First-principles data

According to rigid-ion Morse (force field), tetragonal BaCaTi2O6 [P4/mmm, tetragonal] (-2% axial strain in the [001] direction) has an atomic volume of 12.0 Å^3/atom. According to PBE, rhombohedral TiVC2 [R-3m, rhombohedral] has an atomic volume of 9.5 Å^3/atom. At the PBEsol level, hexagonal MoAl5 [P6322, hexagonal] (-2% axial strain in the [0001] direction) shows an atomic volume of 15.0 Å^3/atom. As measured, unstrained MoAl5 (P6322) has a volume of 15.43 Å³/atom (diffraction). At the r²SCAN level, hexagonal Zr3Al3C5 [P63/mmc, hexagonal] shows an atomic volume of 12.2 Å^3/atom. According to PW91, tetragonal KMgSb [P4/nmm, tetragonal] has an atomic volume of 32.6 Å^3/atom. In the lab, it shows a volume of 31.65 Å³/atom (diffraction). According to r²SCAN, LiAu7O4 [C2/m] has an atomic volume of 16.9 Å^3/atom. According to PET-OMat-S (machine-learned potential), Au2PbP2 [Cmcm] (+1.5% biaxial strain in the (010) plane) has an atomic volume of 22.2 Å^3/atom. In experiments on unstrained Au2PbP2 (Cmcm), the volume is 20.64 Å³/atom (diffraction). According to AM05, monoclinic CdHgZn2S4 [Cm, monoclinic] (-1% (100) biaxial strain) has an atomic volume of 22.2 Å^3/atom. At the MACE-MPA-0 (machine-learned potential) level, TiCoNi2Al2 [Amm2] (+0.8% uniaxial strain along [010]) shows an atomic volume of 12.6 Å^3/atom. According to PBEsol, trigonal In2BSb3 [P-3m1, trigonal] has an atomic volume of 23.5 Å^3/atom. At the r²SCAN level, trigonal GaB2As3 [P3m1, trigonal] shows an atomic volume of 16.6 Å^3/atom. At the RPBE level, orthorhombic ZrSiO4 [Pmc21, orthorhombic] shows an atomic volume of 15.4 Å^3/atom. Measurements on ZrSiO4 (I41/amd) find a volume of 10.99 Å³/atom (diffraction).